Computed values

## Mg₄Pt₃H₄ (space group I4/mmm, tetragonal), spin-orbit: if heavy
Eliashberg theory (on r2SCAN's linear response, with PBEsol's spin-orbit correction) results
r2SCAN superconducting coherence length in the clean limit, including any spin-orbit correction: 2966 nm
product λ⟨ω²⟩ of EPC constant and mean square phonon frequency in r2SCAN, with any SOC correction: 1205 meV²

## Ta₄O (space group I4/mmm, tetragonal)
DFT-PBEsol results
modulus of rigidity: 92 GPa
Young's modulus (Y): 244 GPa

## zircon-type YVO₄, temperature: 600
Boltzmann equation in the hybrid HSE06 results
average lattice thermal conductivity at 600 K (HSE06): 4.5 W/m-K
smallest principal value of the HSE06 BTE lattice thermal conductivity tensor at 600 K: 3.91 W/m-K
lattice thermal conductivity anisotropy ratio κ_max/κ_min at 600 K (BTE, HSE06): 1.47
avg. phonon linewidth/frequency (600 K, BTE, HSE06): 4.02 %
relative coherence contribution to the lattice thermal conductivity at 600 K (BTE, HSE06): 13.56 %

## ordered BaSn₁.₅Ge₁.₅ (space group P6̄m2, hexagonal)
DFT-r2SCAN results
mass per unit volume: 5.91 g cm⁻³
formation energy with respect to competing phases: 110 meV/atom
cohesive energy (E_coh): 3.59 eV per atom
total DOS at the Fermi energy: 0.31 per eV per atom

## Na2AgAuS2 (space group C2/m)
r2SCANh results
optical permittivity ε_opt: 5.09
frequency of the lowest Γ-point optical mode: 46 cm-1
highest Γ-point phonon frequency including LO–TO splitting: 356 cm-1

## Na₄Zn₃(AsO₄)₃Cl (space group P4̄3n, cubic)
DFT-HSE06 results
theoretical E_gap: 5.21 eV

## Zr3AlN (space group Cmcm)
DFT-r2SCAN results
net magnetic moment μ: 0.00 μB per atom

## Mg3TaN3F (space group Pm-3m)
DFT-PBEsol results
net magnetic moment μ: 0.00 μB per atom

## CdZn₅Se₃S₃ (space group Pmm2, orthorhombic)
a photodiode's simulation (drift-diffusion, with HSE06's gap and AMSET on r2SCAN's bands) results
saturation current density J_sat: 7292.1 A/cm²
QE at 405 nm: 95 %

## Ca4Tb2Pb2CO (space group P4/mmm), (201) surface
DFT-r2SCAN results
surface formation energy: 1.12 J m-2

## Se₂S(310) surface (space group C2, monoclinic)
r2SCAN+rVV10 results
surface formation energy: 0.20 J m-2

## delafossite CuFeO2 (space group R-3m)
r2SCAN+U results
mass per unit volume: 5.48 g cm⁻³
formation energy with respect to competing phases: 7 meV/atom
measured: density 5.41 g/cm³ (delafossite)

## ilmenite-type ZnSiO₃
DFT-r2SCAN results
optical permittivity ε_opt: 3.54
frequency of the lowest Γ-point optical mode: 147 cm-1
highest Γ-point phonon frequency including LO–TO splitting: 918 cm-1
average frequency ω_avg of the polar lattice vibrations: 254 cm-1

## OsS₂ (space group Pnnm, orthorhombic)
DFT-HSE06 results
theoretical E_gap: 0.84 eV
measured: OsS2 (pyrite, Pa-3): optical gap 2.0 eV (polycrystal)

## MnNi4Ga2Al (space group R-3m)
DFT-r2SCAN results
site magnetic moment (max.): 3.68 Bohr magnetons
net magnetization: 0.55 T
absolute spin polarisation at the Fermi level: 29 %
energy advantage of parallel spin alignment over the best alternative arrangement: 10 meV per magnetic atom

## AlNbO₄ (space group I4₁md, tetragonal), temperature: 300
DFT-r2SCAN results
lattice contribution to the thermal conductivity at 300 K, maximized over direction (Boltzmann equation, r2SCAN functional): 7.01 W/m-K
average lattice thermal conductivity κ_L at 300 K without isotope scattering (Boltzmann transport equation, r2SCAN): 6.51 W/m-K
four-phonon scattering fraction for heat-carrying modes at 300 K from the Boltzmann transport equation with r2SCAN: 11.6 %
κ-weighted median phonon MFP (r2SCAN, BTE, 300 K): 10.8 nm
r2SCAN phonon thermal conductivity in the a direction at 300 K from Boltzmann transport theory: 7.01 W/m-K
component of the lattice thermal conductivity tensor along b at 300 K (DFT-r2SCAN, BTE): 7.01 W/m-K
measured: AlNbO4 (C2/m): thermal conductivity 2 W/(m K) (polycrystal, 90.6% dense, 298 K, laser flash with DSC heat capacity)

## CaDy2Ta2WN6 (space group Cmcm), temperature: 300
Boltzmann equation in r2SCAN results
orientationally averaged κ_lat at 300 K from r2SCAN: 26.9 W/m-K
r2SCAN BTE phonon thermal conductivity κ_ph in the direction of poorest heat conduction at 300 K: 22.67 W/m-K
κ_L,max/κ_L,min at 300 K (r2SCAN, BTE): 1.31
mean relative spectral width of the phonon modes at 300 K from Boltzmann transport theory at the r²SCAN level: 0.39 %
relative coherence contribution to the lattice thermal conductivity at 300 K (BTE, r2SCAN): 0.68 %

## CoNi₂ (space group P3̄m1, trigonal)
phonons alone in PBEsol, with the spins held in order, at 300 K results
intrinsic (phonon-limited) resistivity ρ at 300 K: 1.85 micro-ohm cm
phonon-limited electron MFP at 300 K: 70.0 nm

## W₂Si₃O₁₂ (space group C2/c, monoclinic)
DFT-r2SCAN results
modulus of rigidity: 41 GPa
Young's modulus (Y): 91 GPa

## AlSbO₄ (space group P4̄2₁m, tetragonal)
DFT-r2SCAN results
mean atomic volume: 10.2 Å3/atom

## Ni₂Zr₃S₆ (space group R3, rhombohedral)
r2SCAN+rVV10 results
heat of formation: -1.52 eV per atom

## RbSnSb (space group P63mc), temperature: 600, bands: hse06, carriers: electrons, doping: 19
perturbation theory (r2SCAN) results
ion-clamped dielectric constant passed to AMSET: 9.9

## Zr₂CI₂ (space group R3̄m, rhombohedral)
Ziman's formula (on r2SCAN's electron-phonon coupling, with PBEsol's spin-orbit correction) results
r2SCAN phonon-limited temperature coefficient of resistivity α at 300 K with any correction for spin-orbit coupling: 0.421 % per K

## Ti₃Cu(110) surface (space group Pm3̄n, cubic)
DFT-PBEsol results
surface formation energy: 2.39 J m-2

## ScAl₅N₅ (space group P3m1, trigonal)
DFT-r2SCAN results
incompressibility: 181 GPa

## HoTaC₂ (space group R3̄m, rhombohedral)
linear response in r2SCAN results
λ_e-ph: 0.34

## NiInCr₄S₈ (space group F4̄3m, cubic)
DFT-r2SCAN results
net magnetic moment μ: 0.00 μB per atom

## VSi2 (space group Ccce), (312) surface
DFT-r2SCAN results
surface formation energy: 2.04 J m-2

## LuTaV₂O₆ (space group R3, rhombohedral), temperature: 300
Boltzmann equation in r2SCAN+U results
remark: without scattering by spins
average lattice thermal conductivity at 300 K (r2SCAN+U): 12.4 W/m-K
smallest principal value of the lattice thermal conductivity tensor at 300 K from the Boltzmann transport equation with r²SCAN+U: 11.87 W/m-K
r2SCAN+U Boltzmann-transport phonon thermal conductivity anisotropy factor (highest/lowest direction) at T = 300 K: 1.14

## CsNa₈Br (space group R3m, rhombohedral)
optB86b-vdW results
net magnetic moment μ: 0.00 μB per atom

## CsGe₂Br₅ (space group P1, triclinic), window: 150 450
DFT-HSE06 results
remark: relaxed again to an a axis 8% longer than its try's
HSE06 phonon frequency ω of the strongest Raman-active mode with 150 < ω < 450 cm⁻¹: 150 cm-1
HSE06 maximum zone-center phonon frequency without the non-analytical term correction: 231 cm-1

## CdZn₂As₂(110) surface (space group I4₁/acd, tetragonal)
DFT-r2SCAN results
surface formation energy: 0.52 J m-2